Task: estimate the PET-OMAD-S (machine-learned potential) result for paraelectric lithium metaniobate (R-3c) ((11-20) plane strained biaxially by -0.5%).
Answer: mean atomic volume 10.5 Å³ per atom
When unstrained LiNbO3 (R-3c) is measured, the volume is 10.29 Å³/atom (diffraction).

Q: What does PBE give for Ta2HfCaO8 (P2)?
A: The mean atomic volume is 12.7 Å³ per atom.

Q: What does PBEsol give for Al2Cu9Ru (P-3m1) (pressure: 5 GPa)?
A: The mean atomic volume is 11.7 Å³ per atom.

Task: estimate the PBEsol result for ordered Sc0.4In0.4Al0.2N (C2/m) ([010] axis strained uniaxially by -0.75%).
Answer: mean atomic volume 11.2 Å³ per atom

Task: estimate the PBEsol result for Al2GaIn3Sb6 (P3m1) ((11-20) plane strained biaxially by -1%).
Answer: mean atomic volume 31.2 Å³ per atom

Task: estimate the MACE-MPA-0 (machine-learned potential) result for SnHf3O8 (P-4m2) (pressure: 12 GPa).
Answer: mean atomic volume 10.7 Å³ per atom

Q: What does LDA give for GaTa (P4/mmm)?
A: The mean atomic volume is 15.7 Å³ per atom.

Q: What does r2SCAN+rVV10 give for GaInNAs (R3m) (at 3 GPa)?
A: The mean atomic volume is 17.2 Å³ per atom.